Formula & Space group & System & measured & Functional & Remark & Result \\
\hline
NbSi7C8 & P3m1 & -1.5% biaxial strain in the (0001) plane & - & PBEsol & - & E_strained − E_unstrained 8.706 meV per atom; average in-plane stress (σxx + σyy)/2 (tensile > 0) -8.793 GPa \\
Y₂ScGaN₄ & P2/m & - & - & r2SCAN & - & atomic volume 12.6 Å^3/atom \\
Ba₂CuO₂Cl & R-3m & +2% (0001) biaxial strain & - & HSEsol & - & theoretical band gap 3.76 eV \\
Fe₂CoPd & P4/mmm & (001) plane strained biaxially by -1.5%, remaining dimensions unchanged & - & EAM (force field) & - & E_strained − E_unstrained 6.296 meV per atom; average in-plane stress (σxx + σyy)/2 (tensile > 0) -5.610 GPa \\
CuI & Fm-3m & - & - & PBE+D2 & - & average electron speed at the Fermi level 4.002 10⁵ m/s; E − E(P-3m1) 175.4 meV per atom \\
La₃Fe₂Ga₇ & Cmmm & - & - & PBE & - & ΔEf -0.43 eV atom⁻¹ \\
cubic perovskite PbSnO₃ & Pm-3m & pressurized to 2 GPa & PbSnO3 (Fd-3m) at ambient pressure: band gap 2.8 eV (powder, UV-vis diffuse reflectance) & HSE06@PBE & - & theoretical band gap 3.28 eV \\
tetragonal BaTiO₃ & - & -1.2% (110) biaxial strain & - & PBEsol & - & hole effective mass (harmonic mean over directions) 1.188 m₀ \\
zinc-blende HgSe & F-43m & - & volume 27.98 Å³/atom (diffraction) & vdW-DF-cx & - & atomic volume 29.4 Å^3/atom \\
W₃Mo & R-3m & - & - & r2SCAN & - & average DOS within approximately ±0.2 eV of the Fermi level 0.436 states/eV per atom; average electron speed at the Fermi level 8.258 10⁵ m/s \\
HfAgGa2 & P4/mmm & +3% biaxial strain in the (001) plane, other dimensions held & - & r2SCAN & - & average DOS within approximately ±0.2 eV of the Fermi level 0.317 states/eV per atom; average electron speed at the Fermi level 7.395 10⁵ m/s; average in-plane stress (σxx + σyy)/2 (tensile > 0) 6.890 GPa \\
Sn₆O & P-31m & pressurized to 8 GPa & - & GFN1-xTB (tight binding) & - & atomic volume 17.4 Å^3/atom \\
TiTa₂NbO₈ & C2/m & - & - & r2SCAN & - & average DOS within approximately ±0.4 eV of the Fermi level 0.526 states/eV per atom \\
rutile TiO2 & P42/mnm & +3% biaxial strain in the (001) plane & unstrained TiO2 (anatase, I41/amd): hole mass 0.8 m_e (298 K) & GFN1-xTB (tight binding) & - & hole effective mass (harmonic mean over directions) 0.901 m₀; E_strained − E_unstrained 10.97 meV per atom; average in-plane stress (σxx + σyy)/2 (tensile > 0) 5.912 GPa \\
Co₃Pd & R-3m & -2% (0001) biaxial strain & - & PBEsol & - & magnetic moment 1.32 Bohr magnetons per atom \\
TaMoS4 & P-6m2 & - & - & PBE & doubtful: it includes the strain energy of another functional's geometry & ΔEf -1.02 eV atom⁻¹ \\